First-principles data

1. orthorhombic Hf<sub>2</sub>ZrGa<sub>3</sub> (No. 65): MACE-MPA-0 (machine-learned potential) cell volume per atom 19 Å³/atom
2. cubic ZnO<sub>2</sub> (No. 205): PBEsol+D3(BJ) cell volume per atom 9 Å³/atom
3. rhombohedral Cd<sub>4</sub>ZnSTe<sub>4</sub> (No. 160), -1.5% equibiaxial strain in (11-20): HSE06 hybrid DFT cell volume per atom 31 Å³/atom
4. Au2AgCoIn2 (C2): MACE-MPA-0 (machine-learned potential) (remark: not the ground state) cell volume per atom 19 Å³/atom
5. LiAg2Ge (Fm-3m): r2SCAN+rVV10 cell volume per atom 16 Å³/atom [experiment: volume 15.82 Å³/atom (diffraction)]
6. monoclinic InBiO<sub>4</sub> (No. 13): PET-OMAD-S (machine-learned potential) cell volume per atom 13 Å³/atom
7. AgICl6 (Fm-3m): SCAN cell volume per atom 34 Å³/atom
8. Cu2ZrSTe2 (C2/m): PET-OMat-S (machine-learned potential) cell volume per atom 24 Å³/atom